DFT results

With LDA, we obtain for PdWS₃Se in P3m1 (at 3 gigapascals) an average DOS within approximately ±0.2 eV of the Fermi level of 0.324 states/eV per atom.
With PET-OMat-S (machine-learned potential), we obtain for Ga₃Al₃P₂N₄ in Cm a volume of 13.8 Å³ per atom.
With PBEsol, we obtain for YSc₂AlN₄ in I4/mmm a shear modulus (VRH average) of 140.6 GPa, a Hill Young's modulus EH of 342.1 GPa, an elastic modulus C11 of 355.0 GPa, an elastic modulus C12 of 91.86 GPa and an elastic modulus C13 of 123.9 GPa.
Calculations on CaTiO₃ in P4mm with PBEsol (remark: doubtful) yield a cell parameter along the c axis of 4.004 Å.
With PET-OMat-S (machine-learned potential), we obtain for Pt₃RhAl₄ in R3 (remark: without LO-TO splitting) a highest optical phonon frequency at Γ of 344 cm-1.
Calculations on W₃MoO₁₂ in Cm ([100] axis strained uniaxially by +2.4%) with PBEsol yield a volume of 14.0 Å³ per atom.
Calculations on InCl₃ in R-3c with PBE+D3(BJ) (remark: doubtful) yield a directionally averaged hole effective mass (harmonic mean) of 1.098 m_e.
Calculations on IrAl₅Cu in P-6m2 with r2SCAN yield an average DOS within approximately ±0.4 eV of the Fermi level of 0.378 states/eV per atom.
Calculations on MnZn3 in P4/mmm with PET-OMat-S (machine-learned potential) (remark: doubtful) yield a volume of 12.9 Å³ per atom. When MnZn3 (Pm-3m) is measured, the volume is 14.38 Å³/atom (diffraction).
With PBE, we obtain for LaBiFe2O6 in R3 a lattice parameter a of 5.618 Å, a cell parameter along the c axis of 13.79 Å, a density of 7.344 g/cc, a nearest-neighbor distance averaged over all atoms of 2.047 Å, a minimum distance from O to its nearest neighbors of 1.940 Å and a longest O–neighbour distance in the first coordination sphere of 2.154 Å.
With PBE, we obtain for Cu2In2Se3S in C2 (+0.8% uniaxial strain along [010]) a strain-induced change in total energy of 0.074 meV atom⁻¹.
Calculations on VWO5 in I4mm with PBE yield a density of states at the Fermi level of 0.335 states/eV per atom, a spin polarization near the Fermi level of 9.60 % and a maximum atom-resolved spin moment of 0.211 Bohr magnetons.
With revPBE, we obtain for Mo in Im-3m an average DOS within approximately ±0.2 eV of the Fermi level of 0.634 states/eV per atom, an average Fermi velocity of 7.704 10⁵ m/s, a shear modulus (VRH average) of 117.0 GPa, a Hill Young's modulus EH of 303.7 GPa, an elastic modulus C11 of 446.3 GPa and an elastic modulus C12 of 152.9 GPa. Measurements on it find a shear modulus of 122.9 GPa, a Young's modulus of 320 GPa (fiber), a C11 of 464 GPa (bcc) and a C12 of 163 GPa (body-centered cubic, quoted earlier experiment).
With LDA, we obtain for AgCuCoSn in F-43m a total magnetic moment per atom of 0.10 μB per atom.
Calculations on Mg₂GeSiO₆ in Cc with PBE+D3 (remark: doubtful: it includes the strain energy of another functional's geometry) yield a formation energy of -2.48 eV per atom.
With PBE, we obtain for CuZnO₂ in Cm a volume of 12.1 Å³ per atom.
Calculations on BaMoP₂O₈ in C2/m (-1% isotropic strain within the (001) plane) with PBEsol yield a longest P–neighbour distance in the first coordination sphere of 1.559 Å and an out-of-plane strain ε⊥ for the (001) orientation of 0.841 %.
With MACE-MPA-0 (machine-learned potential), we obtain for Ag₂CuBi in P3m1 a formation energy of 0.24 eV per atom.
Calculations on PtSi in Pm-3m with r2SCAN yield a volume of 14.3 Å³ per atom. As measured, PtSi (Pnma) has a volume of 14.95 Å³/atom (diffraction).
With PBE, we obtain for Hf9Re4Co in P63/mmc a maximum atom-resolved spin moment of 0.000 Bohr magnetons.
Calculations on Pd₅InAs in P4/mmm ((001) biaxial strain, ε∥ = +3%, ε⊥ = 0) with LDA yield an average DOS within approximately ±0.2 eV of the Fermi level of 0.184 states/eV per atom.
With LDA, we obtain for marcasite FeS2 in Pnnm (+2% biaxial strain in the (001) plane) a strain-induced change in total energy of 11.85 meV atom⁻¹ and a direction-averaged in-plane stress σip (positive for tension) of 7.313 GPa.
Calculations on ZnBi in Pbca (+3% isotropic strain within the (001) plane) with PET-MAD-S 1.6 (machine-learned potential) yield a strain-induced change in total energy of 10.41 meV atom⁻¹ and a direction-averaged in-plane stress σip (positive for tension) of 1.995 GPa.
Calculations on Ni2InSb in Pmma (+2% uniaxial strain along [001]) with PBE yield a longest Ni–neighbour distance in the first coordination sphere of 2.657 Å and an average transverse strain of -0.643 %.